DFT results

We ran PET-OMat-S+D3(BJ) (machine-learned potential) on GeSiO₄ (Cmmm) (+1% equibiaxial strain in (001)) and found that its energy relative to the unstrained cell is 2.202 meV/atom and its mean in-plane stress, positive in tension is 3.926 GPa. We ran r2SCAN on AlGaN₂ (Cm) and found that its theoretical band gap is 3.45 eV. We ran PBE on PbFCl-type zirconium oxysulfide (remark: doubtful) and found that its mean electronic relative permittivity is 10.27 and its long-wavelength refractive index (mean over directions) is 3.205. When InAg₂ (Pmm2) (+1.2% equibiaxial strain in (100)) is calculated with PBE+D3, the volume is 19.6 Å³/atom. We ran PET-OMat-S (machine-learned potential) on Ti₂ZrN₃ (P3̄m1) (external pressure of 5 GPa) and found that its lowest optical phonon at the zone centre (negative if imaginary) is 151.6 cm⁻¹. When Cd₆S₃Se₂Te (Cm) (ε = +1% along [100], all other strain components zero) is calculated with LDA, the energy relative to the unstrained cell is 0.512 meV/atom and the uniaxial stress, positive in tension is 0.851 GPa. We ran r2SCAN on Ag5SnPbO6 (P312) (-0.75% uniaxial strain along [11-20]) and found that its lattice constant c is 6.449 Å, its density is 8.377 g/cm³, its mean distance to the nearest neighbour is 2.155 Å, its shortest distance from Sn to its first shell of neighbours is 2.098 Å and its longest distance from Sn to its first shell of neighbours is 2.101 Å. When RuZrSr₂O₆ (P4/mmm) is calculated with SevenNet-0 (machine-learned potential), the volume is 13.7 Å³/atom. When RuPt₅Ge₂Si (Pm) (+2% equibiaxial strain in (100)) is calculated with PBEsol, the density of states within about 0.2 eV of the Fermi level is 0.508 states/eV per atom. We ran PBE on hcp Y (P63/mmc) (+1.2% biaxial strain in the (0001) plane) (remark: without LO-TO splitting) and found that its highest zone-center phonon frequency is 154 cm-1. We ran PBEsol on NbPS (Immm) (uniaxial strain ∥ [100]: +1%) and found that its volume is 15.8 Å³/atom. Experiment gives unstrained NbPS (Immm) a volume of 16.08 Å³/atom (diffraction). We ran PBE on MoSTe (R3m) and found that its hole mass (harmonic mean over directions) is 0.853 m_e.